TaNb2CN2 [Imm2], (010) surface, 6.6 Å film / PBEsol (remark: doubtful: it includes the strain energy of another functional's geometry) / specific surface energy: 1.91 J m-2
(11-20) Ag2GaSn surface [P-6m2], 8.1 Å film / PBEsol (remark: doubtful) / density of states within about 0.2 eV of the Fermi energy: 0.414 states/eV per atom
ordered Al0.5Ga0.5F3 [R-3], neutral native Ga interstitial, 32-atom cell / PBE / maximum change in position of a host atom: 0.207 Å
DyLaRu6B3C [P-6m2] / r2SCAN+D3(BJ)-ATM / ΔEf: -0.37 eV per atom
Na2CuF4 [P21/c] / r²SCAN / volume: 12.0 Å³ per atom [observed: volume = 12.26 Å³/atom (diffraction)]
(10-10) wurtzite AlAs surface [P63mc], 13.9 Å film / PBE / EA: 3.68 eV [observed: AlAs (F-43m): electron affinity = 3.5 eV (300 K)]
B3N2P [P3m1] / PBEsol / elastic stiffness coefficient c33: 669.1 GPa / elastic stiffness coefficient c44: 180.0 GPa / isotropic Poisson ratio (VRH): 0.200 / theoretical Vickers hardness (Hv, empirical model): 28.62 GPa
CoPtSi2 [Pmn21], (100) surface, 5.1 Å film / r²SCAN (remark: doubtful: it includes the strain energy of another functional's geometry) / specific surface energy: 2.03 J m-2
GeSb2Te4 [R-3m] / PBEsol / ΔEf: -0.01 eV per atom [observed: formation enthalpy = -79.14 kJ/mol (layered tetradymite-like, 298 K, silver-saturated, extrapolated from 455-505 K, EMF of galvanic cells)]
Ga5AlN6 [Cm], neutral Ga monovacancy (site 2 of 5), 36-atom cell / PBEsol (remark: doubtful) / calculated largest energy gap near the Fermi level: 1.613 eV
B3Al3P5As [Pmm2], neutral P on the Al site (next to 4 P), 24-atom cell, from the pure elements / PET-OMat-S (machine-learned potential) / E_f: 2.39 eV
Ga4Al2N3As3 [P3m1] / LDA / density of states within about 0.4 eV of the Fermi energy: 0.084 states/eV per atom